Simulation summary

Al3GaAsSb3 (Pmm2) by hybrid DFT (HSE06) -> volume 28 Å³ per atom
rhombohedral Zn₅Se₂Te₃ (R3m, No. 160) by MACE-MPA-0+D3(BJ) (machine-learned potential) -> volume 26 Å³ per atom
hexagonal Al₅Ag₃ (P-6m2, No. 187) by PET-OMat-S (machine-learned potential) -> volume 17 Å³ per atom
monoclinic ZnCd₂Se₃ (Cc, No. 9) by DFT (PBEsol) -> volume 26 Å³ per atom
hexagonal Zr₆Sr₅BaO₁₈ (P-6m2, No. 187) by DFT (r2SCAN) -> volume 15 Å³ per atom
trigonal GaLiCs₂Cl₆ (P-3m1, No. 164) by PET-OMat-S (machine-learned potential) -> volume 29 Å³ per atom
LiNb3O8 (C2/c) by r2SCAN+D3(BJ) -> volume 11 Å³ per atom [experiment: LiNb3O8 (P21/c): volume = 11.40 Å³/atom (diffraction)]
monoclinic La₃NOS₂ (C2/m, No. 12) by DFT (r2SCAN) -> volume 23 Å³ per atom
trigonal W₂TiCN₂ (P3m1, No. 156) by DFT (PBEsol) -> volume 10 Å³ per atom
tetragonal Zn₂LaMg₂ (I4/mmm, No. 139) by SevenNet-l3i5 (machine-learned potential) -> volume 23 Å³ per atom
monoclinic AgPd₃ (C2/m, No. 12) by EAM (force field) -> volume 15 Å³ per atom
rhombohedral Be₃Cd₂S₃Se₂ (R3m, No. 160) by DFT (PBEsol) -> volume 19 Å³ per atom
AgAl (Pm) by hybrid DFT (HSE06) -> volume 17 Å³ per atom [experiment: AgAl (R-3m): volume = 17.18 Å³/atom (diffraction)]
Ti4MoWAl6 (C2/m) by r2SCAN+D3(BJ)-ATM -> volume 15 Å³ per atom
BaMgBiF (P4/nmm), +2% biaxial strain in the (001) plane by DFT (r2SCAN) -> volume 27 Å³ per atom
monoclinic Nb₂LuLaO₈ (Cm, No. 8), -2% isotropic strain within the (001) plane by DFT (PBEsol) -> volume 13 Å³ per atom